Measurements on CsVO3 (Pbcm) find a = 5.393, b = 12.249, c = 5.786 Å (diffraction, on the paper's own axes).
Task: estimate the PBE+D3 result for orthorhombic caesium metavanadate in Pbcm, #57.
Answer: a-axis lattice constant 5.492 Å, length of lattice vector b 12.226 Å and lattice parameter c 5.810 Å

As measured, AlZr3 (Pm-3m) has a = 4.37 Å (L1_2).
Task: estimate the r2SCAN+D4 result for L12 AlZr3.
Answer: a-axis lattice constant 4.369 Å

Experimentally, TeI4 (I41/amd) has a = 16.12, c = 11.2 Å (tetragonal, X-ray diffraction).
Q: What does PBE+D3 give for epsilon-tellurium tetraiodide?
A: The a-axis lattice constant is 16.788 Å and the lattice parameter c is 11.678 Å.

Experimentally, CdIn2O4 (Fd-3m) has a = 9.167 Å (spinel).
Task: estimate the LAK result for spinel cadmium indate in Fd-3m, #227.
Answer: a-axis lattice constant 9.296 Å

Measurements on Cu2PbO2 (C2/c) find a = 8.223, b = 8.289, c = 6.015 Å (diffraction, on the paper's own axes).
Task: estimate the rVV10 result for monoclinic Cu2PbO2 in C2/c, #15.
Answer: a-axis lattice constant 8.273 Å, length of lattice vector b 8.438 Å, lattice parameter c 6.145 Å and lattice angle β 132.66 deg

When Tm (P63/mmc) is measured, a = 3.538, c = 5.558 Å (hcp).
Task: estimate the PBEsol result for hcp thulium in P63/mmc, #194.
Answer: a-axis lattice constant 3.499 Å and lattice parameter c 5.421 Å

As measured, AuSe (C2/m) has a = 8.363 Å (powder X-ray diffraction, on the paper's own axes).
Task: estimate the r2SCAN-L result for AuSe in C2/m.
Answer: a-axis lattice constant 8.926 Å, length of lattice vector b 3.717 Å, lattice parameter c 6.384 Å and lattice angle β 104.67 deg

When AgAlS2 (I-42d) is measured, a = 5.707, c = 10.28 Å (chalcopyrite, 298 K).
Q: What does vdW-DF2 give for chalcopyrite AgAlS2 in I-42d?
A: The a-axis lattice constant is 5.931 Å and the lattice parameter c is 10.537 Å.

Experimentally, FeSb2S4 (Pnma) has a = 11.401, b = 3.758, c = 14.148 Å (diffraction, on the paper's own axes).
Q: What does PBE+U give for berthierite (FeSb2S4) in Pnma?
A: The a-axis lattice constant is 11.544 Å, the length of lattice vector b is 3.809 Å and the lattice parameter c is 14.722 Å.

Experiment gives CrB (Cmcm) a = 2.972, b = 7.865, c = 2.93 Å (powder, X-ray diffraction, on the paper's own axes).
Task: estimate the revTPSS result for orthorhombic chromium monoboride in Cmcm, #63.
Answer: a-axis lattice constant 2.898 Å, length of lattice vector b 7.785 Å and lattice parameter c 2.897 Å

In experiments on TiRu2Si (Fm-3m), a = 5.96 Å (L2_1, powder, XRD Rietveld refinement).
Q: What does BLYP give for full-Heusler TiRu2Si?
A: The a-axis lattice constant is 6.078 Å.

In the lab, SrAuSi3 (I4mm) shows a = 4.409, c = 9.947 Å.
Task: estimate the LAK result for SrAuSi3 in I4mm.
Answer: a-axis lattice constant 4.434 Å and lattice parameter c 9.966 Å

Task: estimate the vdW-DF3-opt2 result for monoclinic Pb2RbCl5 in P21/c, #14.
Answer: a-axis lattice constant 8.969 Å, length of lattice vector b 7.938 Å, lattice parameter c 12.469 Å and lattice angle β 90.20 deg

Experimentally, YbB6 (Pm-3m) has a = 4.144 Å (CaB6 type).
Task: estimate the PBE+D3 result for cubic ytterbium hexaboride in Pm-3m, #221.
Answer: a-axis lattice constant 4.090 Å

In experiments on ZrRh3 (Pm-3m), a = 3.928 Å (Cu3Au-type, zirconium-rich limit of homogeneity range).
Task: estimate the r2SCAN result for L12 ZrRh3 in Pm-3m.
Answer: a-axis lattice constant 3.930 Å

In experiments on BaMnO3 (P63mc), a = 5.672 Å (α, BaNiO3 type, X-ray diffraction).
Task: estimate the PBE+U result for BaMnO3 in P63mc.
Answer: a-axis lattice constant 5.775 Å and lattice parameter c 4.960 Å

Experiment gives Li3N (P6/mmm) a = 3.658, c = 3.882 Å (hexagonal).
Q: What does rVV10 give for alpha-lithium nitride?
A: The a-axis lattice constant is 3.631 Å and the lattice parameter c is 3.859 Å.

Experiment gives CdTeO3 (Pnma) a = 7.458, b = 14.522, c = 11.046 Å (293 K, diffraction, on the paper's own axes).
Task: estimate the B3LYP result for β-cadmium tellurite.
Answer: a-axis lattice constant 7.792 Å, length of lattice vector b 14.604 Å and lattice parameter c 11.399 Å

In experiments on CaWO4 (I41/a), a = 5.242, c = 11.372 Å (scheelite, 298 K, X-ray diffraction).
Task: estimate the r2SCAN0 result for scheelite calcium tungsten oxide.
Answer: a-axis lattice constant 5.222 Å and lattice parameter c 11.285 Å

As measured, EuF2 (Fm-3m) has a = 5.808 Å (fluorite type (C1)).
Q: What does HSEsol give for EuF2 in Fm-3m?
A: The a-axis lattice constant is 5.776 Å.

In experiments on GaMnNi2 (Fm-3m), a = 5.825 Å (cubic L2_1 Heusler austenite, powder, neutron diffraction).
Q: What does BEEF-vdW give for austenitic GaMnNi2?
A: The a-axis lattice constant is 5.850 Å.

Q: What does HSE06 give for orthorhombic AgCs2F4 in Cmce, #64?
A: The a-axis lattice constant is 14.258 Å, the length of lattice vector b is 6.594 Å and the lattice parameter c is 6.605 Å.

Task: estimate the r2SCAN-L result for SeCl4 in C2/c.
Answer: a-axis lattice constant 16.634 Å, length of lattice vector b 10.124 Å, lattice parameter c 14.966 Å and lattice angle β 116.76 deg

Q: What does HSE06+D3 give for monoclinic potassium disilicate in Cc, #9?
A: The a-axis lattice constant is 16.109 Å, the length of lattice vector b is 11.188 Å, the lattice parameter c is 9.833 Å and the lattice angle β is 115.71 deg.

Measurements on Zn2SiO4 (R-3) find a = 13.92, c = 9.33 Å (R-3).
Task: estimate the revTPSS result for willemite (zinc silicate).
Answer: a-axis lattice constant 14.053 Å and lattice parameter c 9.338 Å

Experiment gives Ni3MgC (Pm-3m) a = 3.812 Å (powder).
Q: What does RPBE give for cubic Ni3MgC in Pm-3m, #221?
A: The a-axis lattice constant is 3.851 Å.

Experiment gives SnCl2 (Pnma) a = 7.793, b = 4.43, c = 9.207 Å (diffraction, on the paper's own axes).
Q: What does optB88-vdW give for cotunnite-type tin(II) chloride in Pnma, #62?
A: The a-axis lattice constant is 7.773 Å, the length of lattice vector b is 4.401 Å and the lattice parameter c is 9.255 Å.

In the lab, Gd2CuO4 (I4/mmm) shows a = 3.892, c = 11.878 Å (diffraction).
Task: estimate the r2SCAN+D4 result for tetragonal gadolinium cuprate in I4/mmm, #139.
Answer: a-axis lattice constant 3.872 Å and lattice parameter c 11.818 Å

As measured, Cs2AgInCl6 (Fm-3m) has a = 10.481 Å (cubic double perovskite (elpasolite), powder XRD).
Q: What does r2SCAN give for cesium silver indium chloride double perovskite in Fm-3m, #225?
A: The a-axis lattice constant is 10.528 Å.

Task: estimate the PBE result for alpha-PtZr.
Answer: a-axis lattice constant 3.446 Å, length of lattice vector b 10.419 Å and lattice parameter c 4.315 Å

Experimentally, AgMg (Pm-3m) has a = 3.31 Å (CsCl type, 298 K).
Q: What does vdW-DF2 give for B2 AgMg?
A: The a-axis lattice constant is 3.407 Å.

As measured, Ba2GdNbO6 (I4/m) has a = 5.994, c = 8.511 Å (tetragonal).
Task: estimate the PBEsol result for Ba2GdNbO6 in I4/m.
Answer: a-axis lattice constant 5.940 Å and lattice parameter c 8.520 Å